DFT results

At the r2SCAN+rVV10 level, a neutral vacant sulfur site (Va_S) (site 7 of 7) in monoclinic CdZn7S7Se (Pm) (32-atom supercell, elemental reference states) shows a defect formation energy of 4.08 eV.
At the HSE level, tetragonal Zn2AlTe4 (P-42m) shows a density of states within about 0.4 eV of the Fermi level of 0.493 states/eV per atom.
At the PET-OMat-S (machine-learned potential) level, a neutral magnesium-on-cadmium antisite defect (Mg_Cd) (site 1 of 2) in trigonal MgCd2Zn3Se6 (P3m1) (36-atom supercell, elemental reference states) shows a defect formation energy of -1.31 eV.
As measured, GdAlO3 (Pnma) has a volume of 10.38 Å³/atom (295 K, diffraction). According to r²SCAN, gadolinium orthoaluminate perovskite (Pnma) has a volume of 10.4 Å³/atom.